Calculated properties

Compound	Space group	System	Theory	Remark	Result	measured
monoclinic ordered Cd0.25Zn0.75Se0.5Te0.5	Cm	-	PET-OMAD-S (machine-learned potential)	without LO-TO splitting	top zone-centre optical mode 208 cm-1	-
tetragonal MgRb2H4	I4/mmm	on the lattice of Cs2MgH4	G0W0+BSE	-	ground-state direct-exciton binding energy 0.750 eV; energy of the lowest optically active exciton 5.004 eV; refractive index at λ = 589 nm from the Bethe–Salpeter equation 1.792	-
orthorhombic ordered In0.75Al0.25As0.75Sb0.25	Pmm2	at 1.5 GPa	HSE06	-	mean atomic volume 27.7 Å^3/atom	-
orthorhombic Zr2CN	Pnnm	-	PBEsol	-	electron-phonon resistivity at 300 K 40.5 μΩ cm	-
tetragonal mercuric telluride	P42/mnm	-	PET-MAD-S 1.6+D3(BJ) (machine-learned potential)	-	mean atomic volume 37.0 Å^3/atom	HgTe (F-43m): volume 33.50 Å³/atom (diffraction)
tetragonal ordered AlP0.5As0.25Sb0.25	I-4	-	PBEsol	-	shear sound speed (polycrystalline) 3.434 km s⁻¹; Debye temperature derived from elastic moduli 400.2 K	-
trigonal ordered In0.75Al0.25As	P3m1	-	HSE06	-	mean atomic volume 27.0 Å^3/atom	-
tetragonal CuMgSr	P4/nmm	-	r²SCAN	-	electron-phonon resistivity at 300 K 16.1 μΩ cm	-